## C7H5BrO2 (P21)
HSE06+D3(BJ) results
remark: doubtful
direction-averaged hole mass m_h (harmonic mean): 2.389 m_0

## V2Ru (P-3m1, trigonal)
rVV10 results
density of states within about 0.2 eV of the Fermi energy: 0.597 states/eV per atom

## Ta2VO6 (P42/mnm), +2% biaxial strain in the (001) plane
DFT-PBEsol results
remark: not the ground state
average volume per atom: 11.6 Å³ per atom
measured: unstrained Ta2VO6 (P42/mnm): volume 11.05 Å³/atom (diffraction)

## HgZnSe2 (P6_3mc, hexagonal)
DFT-PBEsol results
C44: 17.48 GPa
Poisson's ratio from the Hill-averaged bulk and shear moduli: 0.348
longitudinal sound speed in the polycrystalline material: 3.434 km s⁻¹
polycrystalline shear wave velocity: 1.656 km s⁻¹
Debye temperature from elastic constants: 188.1 K

## Cs2Tl3I2Br3 (C2/m, monoclinic)
DFT (LDA) results
direction-averaged hole mass m_h (harmonic mean): 0.697 m_0

## Fe4PtPd3 (P4/mmm, tetragonal)
EAM (force field) results
G_VRH: 56.19 GPa
VRH Young's modulus: 152.9 GPa
C11: 280.6 GPa
C12: 112.0 GPa
C13: 164.0 GPa
C33: 203.0 GPa

## nickel disilicide (Fm-3m, cubic), under biaxial strain of -0.75% in the (001) plane
SevenNet-l3i5 (machine-learned potential) results
remark: without LO-TO splitting
top zone-centre optical mode: 282 cm-1

## W3In (P4/mmm, tetragonal)
DFT-r2SCAN results
bulk elastic modulus: 204 GPa

## Cr4Mg2CAs (P-3m1, trigonal)
PET-OMat-S (machine-learned potential) results
remark: without LO-TO splitting
top zone-centre optical mode: 666 cm-1

## Mg3SnSi2O8 (C2/m), -2% biaxial strain in the (100) plane
GW (G0W0@HSE06) results
calculated E_gap: 4.15 eV

## MgTiCuGa (Pmmm, orthorhombic)
DFT-PBEsol results
calculated E_gap: 0.00 eV

## ScPt5As (P4/mmm), on the lattice of ScPt5P
MACE-MPA-0 (machine-learned potential) results
C44: 84.62 GPa
Poisson's ratio from the Hill-averaged bulk and shear moduli: 0.361
longitudinal sound speed in the polycrystalline material: 4.763 km s⁻¹
polycrystalline shear wave velocity: 2.222 km s⁻¹
Debye temperature from elastic constants: 297.0 K

## hafnium oxysulfide (P2_13, cubic), uniaxial [001] strain of -3%
PET-OMat-S (machine-learned potential) results
ΔE vs. the undeformed cell: 6.375 meV per atom
uniaxial stress (+ tensile, − compressive): -4.315 GPa

## TaCo4Cu (F-43m, cubic)
BEEF-vdW results
remark: doubtful: it includes the strain energy of another functional's geometry
E_form: -0.02 eV per atom

## LiZr4In (Cmmm, orthorhombic)
DFT-PBEsol results
bulk elastic modulus: 73 GPa

## CdHg2S2Se (Cmc2_1, orthorhombic), at a pressure of 1.5 GPa
DFT-HSE06 results
calculated direct gap E_g,dir: 0.865 eV

## CoIn2S4 (I-4)
vdW-DF2 results
net spin moment: 0.43 μB/atom

## MgZrNi2 (P4/mmm), P4/mmm order with 33% unlike pairs
vdW-DF2 results
calculated E_gap: 0.00 eV

## Rb3RhO4 (I4/mmm, tetragonal)
revTPSS results
net spin moment: 0.25 μB/atom

## Sc6Zn5Al (Cmmm, orthorhombic)
PET-MAD-S 1.6 (machine-learned potential) results
G_VRH: 44.00 GPa
VRH Young's modulus: 109.8 GPa
Poisson's ratio from the Hill-averaged bulk and shear moduli: 0.247
longitudinal sound speed in the polycrystalline material: 5.333 km s⁻¹
polycrystalline shear wave velocity: 3.091 km s⁻¹
Debye temperature from elastic constants: 384.5 K

## Pd2CoSn (F-43m)
HISS results
calculated E_gap: 0.00 eV

## RuCoCuAl (P4mm)
PET-OMat-S (machine-learned potential) results
bulk elastic modulus: 174 GPa

## Co4PdPt (Cm, monoclinic), ferromagnetic
DFT-r2SCAN results
length of lattice vector a: 8.554 Å
unit cell dimension b: 2.630 Å
lattice parameter c: 7.281 Å
ρ_calc: 11.93 g/cm³
average nearest-neighbour interatomic distance: 2.509 Å
cell angle beta (conventional cell): 114.1 deg

## NaScAs2O7 (C2), -1% biaxial strain in the (001) plane
DFT-PBEsol results
calculated direct gap E_g,dir: 3.668 eV

## Ba2MgN6Ge6O6 (R-3, rhombohedral)
SevenNet-l3i5 (machine-learned potential) results
E_form: -1.03 eV per atom

## NbW4S9Te (R3m, rhombohedral)
GFN1-xTB (tight binding) results
density of states within about 0.4 eV of the Fermi energy: 0.250 states/eV per atom

## LaGa2Si2 (P-3m1)
DFT-r2SCAN results
remark: doubtful: two programs disagree under PBEsol
average volume per atom: 21.8 Å³ per atom

## CoPt3 (Cmmm)
DFT-HSE06 results
density of states within about 0.2 eV of the Fermi energy: 0.406 states/eV per atom
DOS spin polarization near E_F: 1.91 %
maximum spin magnetic moment on a single atom: 2.418 μB
measured: CoPt3 (Cu3Au type, Pm-3m): ordered moment 1.64 μB (for Co, atomically ordered)

## FeCo7 (Fmmm, orthorhombic)
DFT-r2SCAN results
E_form: -0.03 eV per atom

## TaPt5 (P-62m)
DFT-r2SCAN results
E_form: -0.50 eV per atom

## CmS2 (P2_1/m, monoclinic)
MS1 results
maximum spin magnetic moment on a single atom: 6.750 μB

## Sr3RuFe2O9 (P-3m1, trigonal), +1% biaxial strain in (11-20), no Poisson relaxation
DFT-HSE06 results
calculated E_gap: 0.00 eV